Simulation summary

When Li₂CaMgBr₆ (R3, no. 146) is calculated with DFT (LDA), the V/N is 24.1 Å^3/atom. We ran DFT-HSE06 on AgBC₄N₄ (P4̄3m, no. 215) (+2.25% uniaxial strain along [111]) and found that its theoretical band gap E_g is 5.97 eV. We ran DFT-PBEsol on Rb₄HI₃ (Pm3̄m, no. 221) and found that its orientationally averaged electronic relative permittivity ε_r,∞ is 2.858, its n_avg (long-wavelength limit, mean over directions) is 1.691 and its double refraction (n_e − n_o) is 0.000. When FrScS₂ (P6₃/mmc, no. 194) is calculated with SG4 (remark: without LO-TO splitting), the maximum zone-center phonon frequency (no LO-TO splitting) is 353 1/cm. We ran MS-B86bl on Cs₂K₂OI₂ (I4/mmm, no. 139) and found that its theoretical band gap E_g is 1.98 eV. We ran M06-2X on LaOBr (P4/nmm, no. 129) (at 1.5 GPa) and found that its theoretical direct gap E_g,dir is 7.849 eV. Experiment gives LaOBr (P4/nmm) at ambient pressure an optical gap of 5.35 eV (powder, diffuse reflectance edge). When Ag₂HgGeS₂TeSe (P1, no. 1) is calculated with DFT-PBEsol (remark: without LO-TO splitting), the maximum zone-center phonon frequency (no LO-TO splitting) is 352 1/cm. We ran DFT-PBEsol on PbZn₃O₄ (P4̄m2, no. 115) (remark: without LO-TO splitting) and found that its maximum zone-center phonon frequency (no LO-TO splitting) is 484 1/cm.